First-principles data

Compound & Symmetry & System & Method & Remark & Result & measured \\
\hline
LiCr2Te4 (100) & C2/m & - & r²SCAN & - & work function 4.23 eV & - \\
BaBe2P2 & I4/mmm & - & r²SCAN & - & volume 18.1 Å³/atom & - \\
phosphorus trifluoride (PF3) & Pnma & - & r2SCAN+rVV10 & - & net magnetic moment 0.00 μB/atom & - \\
Cs2TlAs3P4 (100) & Cmc21 & - & r2SCAN+rVV10 & - & surface energy 0.24 J/m2 & - \\
layered α-lithium aluminum oxide & - & - & r²SCAN & - & density 3.42 g/cm³; energy above competing phases -82 meV/atom; cohesive energy 5.68 eV/atom & density = 3.401 g/cm³ (α) \\
Ba6SrTh(BO3)6 & R-3 & - & PBE0 & - & computed least direct gap 6.85 eV; computed band gap with spin-orbit coupling 6.74 eV; density 5.05 g/cm³; energy above competing phases 16 meV/atom & - \\
NbTe5 (010) & Cmcm & - & r2SCAN+rVV10 & - & work function 4.24 eV & - \\
KBa3Ti2Nb2O12 (210) & P-4m2 & - & r²SCAN & - & surface energy 1.17 J/m2 & - \\
CrWO4 & Cmmm & - & r2SCAN+U & - & formation energy -2.26 eV/atom & - \\
Zr2Ti2Mo & R-3m & - & r²SCAN & - & width of the hyperbolic range of photon energy 0.00 eV; chroma C* 3; lightness L* 82; redness a* 2; yellowness b* 3; least plasma energy over polarisations 3.26 eV & - \\
V7Fe17Ga4Al4 & I4/mmm & - & r²SCAN & - & volume 12.1 Å³/atom & - \\
CuMgInTe3 & Cm & - & r2SCAN+rVV10 & - & formation energy -0.54 eV/atom & - \\
K2RuSnH6 (311) & Fm-3m & - & r²SCAN & perhaps lowered by a distortion & surface energy 0.10 J/m2 & - \\
3R-TaS2 & R3m & - & rev-vdW-DF2 & - & volume 19.4 Å³/atom & TaS2 (Fmm2): volume = 35.06 Å³/atom (diffraction) \\
Sr2Ti2O5 & P4/mmm & - & r2SCAN+U & - & volume 13.3 Å³/atom & - \\
Cs7NbBi2Sb2 & Pmn21 & - & r2SCAN+rVV10 & - & net magnetic moment 0.00 μB/atom & - \\
Ta7Co8AlGe8 & F-43m & - & r²SCAN & - & density 10.73 g/cm³; cohesive energy 5.73 eV/atom; states at Fermi level 0.512 per eV per atom & - \\
Cu4B9Se9 & P-1 & - & r²SCAN & - & shear modulus 17 GPa; Young's modulus 42 GPa & - \\
Rb2ZnBr4 & P21/m & - & r2SCAN+rVV10 & - & volume 34.1 Å³/atom & Rb2ZnBr4 (Pna21): volume = 35.64 Å³/atom (diffraction) \\
Si5C4 & I41/amd & NSP calculation & r²SCAN & - & volume 11.1 Å³/atom & - \\
ZnSc8Ti9N18 & C2/m & - & r2SCAN, from the optical spectrum & - & plasma energy of the free electrons 4.43 eV & - \\
Zn4Ga5Al3O16 & Pmma & (001) surface & r²SCAN & - & surface energy 1.41 J/m2 & - \\
YbFe3NiSb12 & R-3 & - & r²SCAN & the magnetic order is undecided & largest atomic moment 2.46 μB; magnetisation 0.04 T; size of the spin polarisation at Fermi level 10 %; lead of parallel spins over the best other order -3 meV per magnetic atom & - \\
ZnAl4P4S & R3m & - & HSE & - & volume 20.4 Å³/atom & - \\
Li3Se4 & C2/m & gap: HSE06, wavelength: 193, period: 100, width: 30, height: 150 & r2SCAN+D4 with the gap of HSE06, with independent particles & - & film's refractive index n at 193 nm 2.26; film's extinction coefficient k at 193 nm 1.06 & - \\
HfP2O7 & P21 & - & r²SCAN & - & formation energy -2.87 eV/atom & - \\
platinum ditelluride (PtTe2) & R-3m & spin-orbit: if heavy & the Boltzmann equation for a metal (r2SCAN, scaled by Ziman's formula, with PBEsol's spin-orbit correction) & - & phonon-limited resistivity at 77 K by Ziman's formula in r2SCAN, with any correction for spin-orbit coupling 20.56 μΩ cm & - \\
CuHg2GaTe4 (102) & I-42m & - & r2SCAN+rVV10 & - & surface energy 0.37 J/m2 & - \\
Cs2Zn3Se4 & Ibam & - & r²SCAN & - & bulk modulus 27 GPa & - \\
BaSr2CaSnSeS4 & P1 & - & r2SCAN+rVV10 & - & density 4.04 g/cm³; energy above competing phases 76 meV/atom; cohesive energy 4.70 eV/atom & - \\
Ca6AgIn2 & P42/mnm & - & anisotropic Eliashberg theory in r2SCAN & - & superconducting temperature by anisotropic Eliashberg theory in r2SCAN, with any correction for spin-orbit coupling 0.0 K & - \\
TlBa2NbO6 & Fm-3m & - & HSE & - & volume 14.8 Å³/atom & - \\